Computed values

crystal	symmetry	case	method	remark	result	measured
ZnNi3La2Si4	P-4m2	-	DFT (r2SCAN)	-	formation energy -0.72 eV per atom	-
Be2MgAs2	P-3m1	gap: HSE06, wavelength: 365, pitch: 164, height: 292	an index that was given by hand	with an index that was given by hand	efficiency of a flat lens's zone at 365 nm 19.9 %; film's refractive index n at 365 nm 4.30; film's extinction coefficient k at 365 nm 0.32	-
YSn2	Cmcm	-	DFT (r2SCAN)	-	formation energy -0.64 eV per atom	formation enthalpy = -194.5 kJ/mol, or -0.6721 eV/atom (direct isoperibol calorimetry)
CuAl	Pm-3m	-	DFT (r2SCAN)	-	root-mean-square Fermi velocity 9.93 10⁵ m/s; plasma frequency along a 7.30 eV; plasma frequency along b 7.30 eV; plasma frequency along c 7.30 eV	-
RuCu3O6	R-3	-	DFT (r2SCAN)	-	magnetic moment 0.10 μB per atom	-
Bi3Sn9Ba4	P6_3/mmc	-	r2SCAN+rVV10	-	width of the hyperbolic range of photon energy 0.00 eV; chroma C* 2; lightness L* 82; redness a* 0.00; yellowness b* 2; least plasma energy over polarisations 2.62 eV	-
Ru3Ta	P-6m2	-	DFT (r2SCAN)	-	width of the hyperbolic range of photon energy 0.00 eV; chroma C* 2; lightness L* 87.1; redness a* -1; yellowness b* -2; least plasma energy over polarisations 4.20 eV	-
Co3Mn5	Cmmm	-	DFT (r2SCAN)	-	density 7.66 g/cm³; energy above competing phases 53 meV/atom; cohesive energy 3.95 eV/atom; states at Fermi level 0.25 per eV per atom	-
AlCd2CuTe4	I-42m	-	r2SCAN's bands fitted to HSE06's (with spin-orbit coupling)	-	band gap of the bands used, in HSE06 with spin-orbit coupling 1.79 eV	-
hexagonal YGaO3	P63cm	-	phonons at Γ and the response to a field (r2SCAN)	-	static permittivity, as AMSET was given it 12.4; polar phonon's effective energy 73 meV	-
Ru4SrSb12	Im-3	-	DFT (r2SCAN)	-	volume 24.1 Å³ per atom	-
YAlSe3	Pnma	-	DFT (r2SCAN)	-	shear modulus 31 GPa; Young's modulus 82 GPa	-
Ti3O3N2	Cmcm	-	r2SCAN+rVV10	-	density 4.02 g/cm³; energy above competing phases 26 meV/atom; cohesive energy 6.76 eV/atom	-
Al2ScB6	P6/mmm	-	DFT (r2SCAN)	-	ratio of the second-greatest to the greatest of the three principal plasma energies 0.50; share of sunlight that a flat surface absorbs 45 %; transmittance of daylight through a film 10 nm thick 35 %; plasmonic quality −ε1/ε2 at 633 nm 0.00; reflectance at 633 nm 51 %; contrast of the reflectance between polarisations at 633 nm 18 points	-
tin diselenide (SnSe2)	Pa-3	-	DFT (r2SCAN)	-	formation energy -0.17 eV per atom	SnSe2 (P-3m1): formation enthalpy = -124.7 kJ/mol (298 K)
α-germanium selenide	-	-	r2SCAN+D4	-	strongest infrared line 166 cm⁻¹; strength of the strongest infrared line 211 km/mol per formula unit; strength per volume of all the infrared lines 10.81 km/mol per Å³; share of the strongest infrared line in the strength of all 41 %; highest vibration at Γ, without the longitudinal shift 238 cm⁻¹	GeSe (gamma, hexagonal layered, P63mc): highest zone-centre phonon = 269 cm⁻¹ (Raman spectroscopy)
alpha-silicon nitride (3-1-21) surface	P31c	-	r2SCAN+rVV10	may be polar	surface energy 3.25 J/m²	Si3N4 (phase not stated): mean surface energy = 1.8 J/m² (clean powder)
Ag2CaGe2	I4/mmm	-	DFT (r2SCAN)	-	density 6.54 g/cm³; energy above competing phases 14 meV/atom; cohesive energy 3.44 eV/atom; states at Fermi level 0.27 per eV per atom	-
C11b tungsten disilicide	-	-	DFT (r2SCAN)	-	magnetic moment 0.00 μB per atom	-
LaSeS	P2_1/c	-	r2SCAN+rVV10	-	density 5.70 g/cm³; cohesive energy 5.47 eV/atom; states at Fermi level 0.024 per eV per atom	-
orthorhombic zinc monoantimonide	-	-	DFT (r2SCAN)	-	density 6.36 g/cm³; energy above competing phases 1 meV/atom; cohesive energy 2.08 eV/atom	density = 6.33 g/cm³ (orthorhombic, 298 K)
HgLiI3 (190) surface	Cmc2_1	-	r2SCAN+rVV10	perhaps lowered by a distortion	surface energy 0.18 J/m²	-
Ho5Tl2Sb2	Cmce	-	r2SCAN, for the best-conducting or the mean polarisation	above a zero of ε1 at 0.46 eV that is too damped to count	energy of the lowest plasmon for the best-conducting or the mean polarisation 13.70 eV	-
InTiPd2 (331) surface	Fm-3m	-	DFT (r2SCAN)	-	work function 4.04 eV	-